With PBEsol, we obtain for a neutral Zn vacancy (8-fold site) in Sr3Zn8Ga3 (P-1) (28-atom cell, from the pure elements) (remark: doubtful: a label or description may not fit the structure that was computed) an E_form of 0.9 eV.
Calculations on a (110)-oriented surface of Rh5Pt (P4/mmm, no. 123) (3.8 Å thick film) with MS0 yield a mean density of states in a window of roughly ±0.2 eV centred on EF of 2.026 states/eV per atom.
With PBEsol, we obtain for the (100) surface of Ca2Zn3 (Immm) (4.4 Å film) (remark: doubtful) a mean density of states in a window of roughly ±0.2 eV centred on EF of 1.052 states/eV per atom.
Calculations on a Si-for-B substitution (next to 2 N) in B5N2P2As (I-4m2, no. 119) (on 1 of 25 sublattice sites) with TM (remark: doubtful: it includes the strain energy of another functional's geometry) yield a substitution energy of 1.1 eV.
Calculations on a (001)-oriented surface of ullmannite-type IrBiSe (12.6 Å thick film) with HSE06 yield an electron affinity χ of 4.2 eV.
With HSE06, we obtain for Ba2CaUO6 (P21/c, no. 14) a min. internuclear distance of 2.067 Å.
With vdW-DF2, we obtain for a 2D form of SiSbTe3 (R-3, no. 148) (number of layers: 4) a valence band maximum below the vacuum level of 4.8 eV.
As measured, HfB2 (P6/mmm) has a work function of 3.6 eV (298 K). Calculations on a (10-11)-oriented surface of hexagonal hafnium diboride (19.2 Å thick film) with HSE03 yield a work function φ of 4.3 eV.
With r²SCAN, we obtain for the neutral Pd vacancy (site 1 of 4) in MoPd9Ag2 (P4/mmm, no. 123) (24 atoms per supercell) a mean density of states in a window of roughly ±0.4 eV centred on EF of 0.900 states/eV per atom.
With LDA, we obtain for MoBr3 (Pmmn) a largest local magnetic moment (spin contribution) of 1.687 Bohr magnetons.
Calculations on BaLaMn2S5 (P4/mmm, no. 123) with PBEsol (remark: not the ground state) yield a mean density of states in a window of roughly ±0.4 eV centred on EF of 0.350 states/eV per atom, a spin polarisation near the Fermi level of -10.03 % and a largest local magnetic moment (spin contribution) of 3.633 Bohr magnetons.
Calculations on a (10-10) film of Nb2CoAl3 (about 13 Å thick (on the ordered crystal's own axes), with Ru for the outermost Al) with optB88-vdW yield a mean density of states in a window of roughly ±0.2 eV centred on EF of 0.956 states/eV per atom.
With PBEsol, we obtain for a (101) film of WSi (about 11 Å thick, with Ge for the outermost Si) a mean density of states in a window of roughly ±0.2 eV centred on EF of 0.374 states/eV per atom.
Calculations on the (101) surface of Nb5WMo4 (P4/mmm) (6.3 Å film) with r²SCAN yield an E_surf of 3.2 J/m2.
With r2SCAN+rVV10, we obtain for a neutral Mn vacancy in La2MnIr3 (R-3m) (24-atom cell) a mean density of states in a window of roughly ±0.4 eV centred on EF of 0.631 states/eV per atom, a spin polarisation near the Fermi level of -2.37 %, a net spin magnetic moment per cell of 10.16 Bohr magnetons and a largest local magnetic moment (spin contribution) of 3.600 Bohr magnetons.
Calculations on a neutral Pt-on-La antisite defect (14-fold site) in La3Pt2 (R-3, no. 148) (30-atom host supercell, La-rich regime) with HSE06 (remark: doubtful: it includes the strain energy of another functional's geometry) yield an E_form of 1.3 eV.
With r2SCAN+SOC, we obtain for HfZrZn4 (Immm, no. 71) a computed bandgap of 0.0 eV.
Calculations on SnSiGe2C (Cm) with BLYP (remark: doubtful: it includes the strain energy of another functional's geometry) yield a formation energy referenced to the Cm phases of SnSi3C and SnGe3C of 43.35 meV/atom.
With vdW-DF-C09, we obtain for a Pt-for-Au substitution (next to 9 Au and 3 Zn) in Au3Zn (R-3m, no. 166) (doped with 3.7% platinum) a mean density of states in a window of roughly ±0.4 eV centred on EF of 0.276 states/eV per atom.
Calculations on a thin (010)-oriented layer of Y2PtGa2 (~8 Å thick, indexed on the ordered crystal's axes) with PBEsol yield a unit-cell edge length a of 10.38 Å, a cell parameter along the b axis of 10.53 Å, an average nearest-neighbor distance ⟨dNN⟩ of 2.675 Å and an out-of-plane distance between the outermost atoms of 6.812 Å.
Calculations on a (001)-oriented surface of Sc3As2S (Immm, no. 71) (11.3 Å thick film) with AM05 yield a computed bandgap of 0.0 eV.
Calculations on a (10-10) film of Fe3Al (about 9 Å thick ({10-10} on the underlying hexagonal axes)) with PBEsol yield a unit-cell edge length a of 4.115 Å, a cell parameter along the b axis of 5.107 Å, an average nearest-neighbor distance ⟨dNN⟩ of 2.429 Å and an out-of-plane distance between the outermost atoms of 7.412 Å.
Calculations on a Hf-for-Zr substitution in ZrCuAl (Imma, no. 74) (doped with 25% hafnium) with LDA (VWN) yield a mean density of states in a window of roughly ±0.4 eV centred on EF of 0.945 states/eV per atom.
With PBEsol, we obtain for Ag3Zn3Al2 (C2/m, no. 12) a compression modulus of 96 GPa.
With WC, we obtain for a (10-10)-oriented surface of Hf6VAs2 (P-62m, no. 189) (19.1 Å thick film) a mean density of states in a window of roughly ±0.2 eV centred on EF of 0.918 states/eV per atom.
With r²SCAN, we obtain for a neutral Ni-on-Nb antisite defect in Nb2NiSi2 (Immm, no. 71) (35-atom supercell, referenced to the pure elements) an E_form of 2.5 eV.
Calculations on a Zr-for-Sc substitution (site 2 of 4) in YSc4InN6 (Pm, no. 6) (on 1 of 16 sublattice sites) with r2SCAN+rVV10 yield a substitution energy of 0.2 eV.
Calculations on a (010)-oriented surface of InGaSb2 (Pmc21, no. 26) (7.7 Å thick film) with MS2 yield an electron affinity χ of 4.1 eV.
With r²SCAN, we obtain for a Ga-for-Sn substitution in InSnSb (P3m1, no. 156) (doped with 16.7% gallium) a unit-cell edge length a of 4.328 Å, a cell length c of 5.381 Å, an average distance from the dopant site to its 6 nearest neighbors of 2.936 Å and a volumetric strain based on volume per atom of -1.514 %.
With LDA, we obtain for the (001) surface of BaCaSb (P4/nmm) (17.6 Å film) an E_surf of 0.5 J/m2.
Experiment gives LaCoPO (P4/nmm) a saturation moment per atom of 0.075 μB (1111-type tetragonal, powder, 5 K, SQUID dc magnetization). With LDA, we obtain for lanthanum cobalt phosphide oxide (LaCoPO) (P4/nmm, no. 129) a net spin moment of 0.1 μB per atom.
Calculations on an As-for-Sn substitution in CaYSn2 (P4/mmm, no. 123) (on 1 of 16 sublattice sites) with r²SCAN yield a substitution energy of -0.6 eV.